Calculated properties

TaNbN2 (space group P-6m2), neutral Ta vacancy, 32-atom cell by DFT-PBE => mean outward NN displacement Δr around the defect 0.078 Å, maximum host-atom displacement 0.144 Å
trigonal ordered In0.5Ga0.5Sb0.5As0.5 (space group No. 156), (11-20) slab, 6.4 Å film by DFT-PBEsol => electron affinity χ 4.57 eV
rhombohedral ordered Ga0.6Al0.4P (space group No. 160), (11-20) slab, 7.8 Å film by DFT-HSE06 => calculated electronic band gap 2.06 eV
monoclinic PbSiGe2 (space group No. 8) by DFT-PBEsol => cell volume per atom 25.9 Å³ per atom
SnSi3C4 (space group P-43m) by PBEsol+D3(BJ) => ω_max(Γ) of the simulation cell 796.5 cm-1, excess enthalpy over a mechanical mixture of F-43m SnC and F-43m SiC 84.45 meV atom⁻¹
trigonal TiMo3CN3 (space group No. 156), neutral N vacancy defect (site 2 of 3), 32-atom cell by DFT-PBEsol => mean outward NN displacement Δr around the defect 0.029 Å, maximum host-atom displacement 0.070 Å
rhombohedral ordered InP0.6As0.4 (space group No. 160), (11-20) slab, 6.3 Å film by DFT-PBEsol => electron affinity χ 4.62 eV
zinc-blende CuCl (space group F-43m), (110) surface, 5.7 Å film by PET-MAD-S 1.6 (machine-learned potential) => surface energy γ 0.02 J/m²
rhombohedral BiSbSe2Te (space group No. 160), nanosheet, 1 layer by PBE+D3(BJ) => calculated direct gap E_g,dir 1.234 eV [lab value: bulk BiSbSe2Te (alloy, R-3m): band gap = 0.16 eV (300 K, onset of infrared transmittance)]
monoclinic ordered NbAs1.5P0.5 (space group No. 8), (010) slab, 10.0 Å film by DFT-HSE06 => work function 4.51 eV
zinc-blende CdTe (space group F-43m), (110) surface, 11.6 Å film by DFT-PBEsol => surface energy γ 0.28 J/m²
rhombohedral GeSb2Se4 (space group No. 160) by rev-vdW-DF2 (remark: doubtful: the gap is so narrow that the bands may be inverted) => effective mass of electrons 0.16 mₑ
Mg (space group R-3m), (0001) surface, 20.8 Å film by DFT (LDA) => work function 3.80 eV [lab value: Mg (hcp, P63/mmc): work function = 3.84 eV ((0001) face)]
monoclinic Ni3Te2 (space group No. 11) by DFT (LDA) (remark: doubtful: it includes the strain energy of another functional's geometry) => heat of formation -0.07 eV per atom
orthorhombic ordered AlP0.75As0.25 (space group No. 38), Te atom occupying an As lattice site, under -1.2% of biaxial strain in the (001) plane, 1 in 4 by DFT (LDA) => calculated widest DOS gap near the Fermi level E_F 0.967 eV, calculated E_gap (HOMO-LUMO) 0.000 eV
rhombohedral CrSiTe3 (space group No. 148), nanosheet, 2 layers by DFT (LDA) => valence band maximum below the vacuum level 5.37 eV